M08-SO run on AuGaTe2 (space group P1, #1), -1% (001) biaxial strain finished: calculated smallest direct gap = 3.041 eV
HSE06 run on CsRbMg2P2 (space group P4mm, #99) finished: calculated smallest direct gap = 2.308 eV
LC-ωPBE run on Sb2S2Te (space group R3m, #160) finished: calculated smallest direct gap = 4.568 eV
HISS run on In3Ga5Se5S3 (space group P3m1, #156), at a pressure of 2 GPa finished: calculated smallest direct gap = 2.023 eV
HSE06+D3 run on ordered BBr0.5I2.5 (space group Pm, #6), at a pressure of 4 GPa finished: calculated smallest direct gap = 3.126 eV
PBE0+SOC run on MgCd2ZnO4 (space group R3m, #160) finished: calculated smallest direct gap = 2.159 eV
HSE06 run on RbKAuSb (space group P2_1/m, #11), in the unit cell of RbKAuAs finished: calculated smallest direct gap = 1.522 eV
DD-RSH-CAM run on aluminum antimonide (space group F-43m, #216), -1.2% (001) biaxial strain finished: calculated smallest direct gap = 2.079 eV; vs observed: unstrained AlSb (F-43m): smallest direct gap = 2.3 eV
PBE0 run on CsRbLi2Te2 (space group P4mm, #99) finished: calculated smallest direct gap = 3.693 eV
HSE06 run on CsK2PO4 (space group I-42m, #121), at a pressure of 5 GPa finished: calculated smallest direct gap = 6.150 eV
GGA-PBEsol run on chalcostibite CuSbS2 (space group Pnma), +2.4% uniaxial strain along [100] finished: calculated smallest direct gap = 0.887 eV; vs observed: unstrained CuSbS2 (orthorhombic chalcostibite, Pnma): smallest direct gap = 1.41 eV (powder, UV-VIS-NIR diffuse reflectance)
DD-RSH-CAM+SOC run on In2C3N6 (space group C2/m) finished: calculated smallest direct gap = 3.471 eV
MN15-L run on MgSe2 (space group R-3m, #166), +1.2% (0001) biaxial strain finished: calculated smallest direct gap = 1.278 eV
evGW0@r2SCAN run on KInCl3 (space group R3), +1% biaxial strain in the (0001) plane finished: calculated smallest direct gap = 4.971 eV
r2SCAN+rVV10 run on Cd3Zn4O7 (space group R3m) finished: calculated smallest direct gap = 0.169 eV
HSE06 run on NaAgIn2S2Te2 (space group C2, #5) finished: calculated smallest direct gap = 1.764 eV, hole mass (harmonic mean over directions) = 0.380 m_e, shear modulus (Hill average) = 12.32 GPa, Young's modulus (Hill average) = 32.85 GPa, Poisson's ratio (Hill average) = 0.333, longitudinal speed of sound in a polycrystal = 3.242 km/s